Simulation summary

tetragonal Co₂NiAl (No. 139), +0.75% shear strain between [100] and [001] by PET-OMat-S (machine-learned potential) => strain energy 0.249 meV per atom, tangential stress 0.926 GPa
orthorhombic LuHfNbAl (No. 25) by PBE => density ρ 9.365 g/cm^3, avg. NN distance r_NN 3.002 Å, lattice constant a 3.110 Å, unit cell dimension b 4.976 Å, c 5.422 Å, avg. NN distance at the Lu site (12 neighbors) 3.116 Å
B2 ScAl (No. 221), +4.5% biaxial strain in the (111) plane, other dimensions held by PBEsol => lowest optical phonon frequency at Γ (imaginary shown as negative) 234.6 cm^-1
RhNi5Cu2Al8 (Cmmm) by PET-OMat-S (machine-learned potential) (remark: without LO-TO splitting) => highest optical phonon frequency at Γ 358 cm^-1
rhombohedral ZnCdSn₂O₆ (No. 146) by TASK => electron band mass 0.25 m_e
titanium diselenide, 2D form by PET-OMat-S (machine-learned potential) => ΔH_f -1.1 eV/atom
MoSi2-type Au₂Al (No. 139) by PBEsol => V/N 16 Å^3/atom
rhombohedral Cs₂ZrBr₃I₃ (No. 160), +2% biaxial strain in the (0001) plane by PBEsol => hole effective mass (harmonic mean over directions) 0.752 m_e, strain energy 1.891 meV per atom, ⟨σ_∥⟩ (tension positive) 0.360 GPa
tetragonal gallium phosphide (No. 107), at 1.5 GPa by optB88-vdW (remark: without LO-TO splitting) => highest optical phonon frequency at Γ 307 cm^-1; vs expt.: GaP (F-43m) at ambient pressure: highest zone-centre phonon = 364.2 cm⁻¹ (far-infrared ellipsometry)
rhombohedral EuSrSeTe (No. 160) by SCAN => net magnetization 1.8 μB/atom
VSnSe₄, 2D form by PBEsol (remark: doubtful) => mean density of states in a window of roughly ±0.2 eV centred on E_F 0.465 states/eV per atom, electron spin polarization in an energy window around E_F 45.96 %, maximum site-projected spin moment 0.822 μB
LiAlS2 (R3m) by PBE+D3(BJ) (remark: without LO-TO splitting) => highest optical phonon frequency at Γ 571 cm^-1
trigonal ZrSSe (No. 156) by PBE+D3(BJ) => B_0 36 GPa
HfZrSe4 (P21/c) by optB88-vdW => calculated energy band gap 0.0 eV
KScTi2O6 (Amm2) by HSE06 => calculated minimum direct band gap 4.641 eV
Mg2Zn3Se5 (R3m) by r2SCAN (remark: doubtful: it includes the strain energy of another functional's geometry) => ΔH_f -1.1 eV/atom